Computed values

compound; symmetry; system; theory; remark; result; experiment
GaSbO3; R3m; -; r2SCAN+rVV10; -; total magnetic moment per atom 0.0 μ_B/atom; -
tetragonal CaF₃Rb; I4/mcm; -; HSE06; -; "calculated smallest direct gap 8.67 eV; ρ_calc 3.40 g cm⁻³; ΔE vs. competing phases -11 meV per atom"; "CaF3Rb (Pm-3m): band gap 10.9 eV; CaF3Rb (cubic perovskite, Pm-3m): density 3.429 g/cm³ (298 K, X-ray density)"
tetragonal ordered Hg₀.₅Zn₀.₅Te; I4̄2d; -; r2SCAN+rVV10; -; "ρ_calc 6.94 g cm⁻³; ΔE vs. competing phases 3 meV per atom; atomization energy per atom 2.20 eV per atom"; -
hexagonal CdCuLa; P6̄2m; -; PBEsol; -; cell volume per atom 22 Å^3/atom; -
tetragonal Cs₂F₅Y; P4/mmm; -; r2SCAN; -; cell volume per atom 25 Å^3/atom; -
hexagonal Nb₃O₆Sc; P6₃22; -; r2SCAN, of the electrons alone, at long wavelengths; -; "index of refraction (n) 3.050; birefringence δ 1.142"; -
rhombohedral Hf₂N₃Pb; R3̄m; -; r2SCAN+rVV10; -; "α_sol (flat surface) 61 %; localized surface plasmon resonance quality factor −ε_1/ε_2 at 633 nm 0.00; R(633 nm) 33 %"; -
tetragonal Li₁₉Nb₃Rh₂Te₅; P4mm; -; r2SCAN; -; total magnetic moment per atom 0.0 μ_B/atom; -
tetragonal Bi₂O₂Te; I4/mmm; -; r2SCAN+rVV10; -; "ρ_calc 9.58 g cm⁻³; ΔE vs. competing phases -32 meV per atom; atomization energy per atom 3.68 eV per atom"; -
hexagonal B₂₁CdN₂₁; P6̄; gap: G0W0; the Bethe-Salpeter equation (on r2SCAN's bands, from G0W0's gap); -; calculated lowest dipole-allowed excitonic transition energy (using the G_0W_0 gap) 4.79 eV; -
hexagonal KSbSn; P6₃mc; -; r2SCAN+rVV10; -; "ρ_calc 4.31 g cm⁻³; ΔE vs. competing phases -46 meV per atom; atomization energy per atom 2.82 eV per atom"; -
3R-MoTe₂; R3m; -; r2SCAN+D4; -; "smallest energy separation to the next band among states near the valence band maximum 1.02 eV; effective hole mass m_h* along the direction of smallest mass 1.29 mₑ; largest principal effective mass of holes 1.77 mₑ; splitting between the top two valence bands at the VBM 1.14 eV; hole effective mass averaged in the layer plane 1.29 mₑ"; -
tetragonal Co₂FeLiO₄; I4̄2m; -; r2SCAN+U; -; formation energy from the elements -1.6 eV per atom; -
CaC6; Cmcm; -; r2SCAN; -; total magnetic moment per atom 0.0 μ_B/atom; -
cubic K₃S₄Sb; I4̄3m; -; r2SCAN with independent particles and HSE06's gap, where absorption reaches 1 per μm; by direct transitions alone, 0.33 eV above the indirect gap; photon energy at which the absorption coefficient reaches 1 μm⁻¹ 3.69 eV; -
Y2O2(O2); C2/m; -; HSE06; -; calculated VBM–CBM gap 5.7 eV; -
tetragonal OsPdSn₂Ta₂; P4̄m2; -; r2SCAN+rVV10; -; "ρ_calc 12.54 g cm⁻³; ΔE vs. competing phases 105 meV per atom; atomization energy per atom 6.37 eV per atom"; -
rhombohedral AgBr₃Pb; R3c; -; r2SCAN; -; r2SCAN electronic dielectric constant 4.86; -
tetragonal Br₅KPb₂; I4/mcm; -; r2SCAN; -; r2SCAN electronic dielectric constant 4.63; -
hexagonal In₄NaYb; P6̄m2; -; PBE; -; cell volume per atom 27 Å^3/atom; -
tetragonal C₂CaN₂S₂; P4̄m2; -; DD-r2SCANH; -; calculated VBM–CBM gap 5.7 eV; -
hexagonal BiDyRh; P6̄2m; -; a learned potential, quasi-harmonic to first order, on a structure that the potential relaxed and DFT didn't; -; axial thermal expansivity (1/c)(dc/dT) at 300 K from an ML potential 10.1 ppm/K; -
orthorhombic B₂CrNi; Amm2; -; r2SCAN; -; formation energy from the elements -0.3 eV per atom; -
rhombohedral HfNa₂O₆W; R3̄; -; HSE06; -; calculated VBM–CBM gap 3.9 eV; -
Li2CN2; R-3m; -; r2SCAN; -; cell volume per atom 11 Å^3/atom; Li2CN2 (I4/mmm): volume 11.78 Å³/atom (diffraction)
tetragonal Bi₄I₂Ru; I4/m; -; r2SCAN+rVV10; -; "ρ_calc 8.25 g cm⁻³; ΔE vs. competing phases -23 meV per atom; atomization energy per atom 3.05 eV per atom"; -
rhombohedral Bi₂S₄Sr; R3̄m; -; r2SCAN; -; "ρ_calc 5.48 g cm⁻³; ΔE vs. competing phases 57 meV per atom; atomization energy per atom 3.56 eV per atom"; -
orthorhombic AgBiSSe; Cmc2₁; -; an optimally tuned hybrid with spin-orbit coupling; -; calculated VBM–CBM gap 1.4 eV; -
Ba2Pb; Pnma; -; r2SCAN; -; cell volume per atom 45 Å^3/atom; -
SiPCl; Pca21; -; r2SCAN+D4; -; total magnetic moment per atom 0.0 μ_B/atom; -
tetragonal ordered Ge₀.₅Si₀.₅S₂; I4̄; -; r2SCAN+D4; -; "ρ_calc 2.80 g cm⁻³; ΔE vs. competing phases 0 meV per atom"; -
wurtzite MnO; P63mc; -; r2SCAN+U; -; cell volume per atom 13 Å^3/atom; volume 13.26 Å³/atom (diffraction)